DFT results

Formula; Space group; Theory; Result
orthorhombic KBaCa2Sb2F; Cmcm, #63; r²SCAN; magnetic moment 0.00 μB/atom
orthorhombic Ca3Al2Ge2(0 1 0) surface; Immm, #71; PBE; surface energy 0.48 J/m2
MgNi2Sn; Fm-3m; r²SCAN; "density 7.58 g/cm³; cohesive energy 3.80 eV/atom; states at Fermi level 0.479 per eV per atom"
Pd4InGaAl2; P21; r²SCAN; formation energy -0.74 eV/atom
Si: the Si(001) surface with 1 C, 3 O and 2 H added, structure 1b7bcd; -; PBEsol; energy from the start -0.75 eV
tetragonal ReAlSi; P4/nmm, #129; LDA; formation energy -0.53 eV/atom
tetragonal LiBeN; P4/nmm, #129; r²SCAN; magnetic moment 0.00 μB/atom
BiCd2O2(PO4); Cc; a hybrid's calculation of manganese's light (HSE06 ΔSCF on r2SCAN+U's structure, scaled to measurement); energy of Mn²⁺'s emission 1.84 eV
trigonal ThAlSi2(0001) surface; P-3m1, #164; r²SCAN; "barrier to splitting gaseous H2 in r2SCAN 0.92 eV; transition-state energy for splitting H2 in r2SCAN 0.92 eV; energy of H2's fragments side by side in r2SCAN -0.48 eV"
tetragonal Cs2PdBr4(1 0 1) surface; P4_2/mnm, #136; r2SCAN+rVV10; surface energy 0.14 J/m2
LaPdTl; P-62m; r²SCAN; calculated band gap 0.00 eV
tetragonal Gd2MgNi2; P4/mbm, #127; r²SCAN; volume 20.5 Å³/atom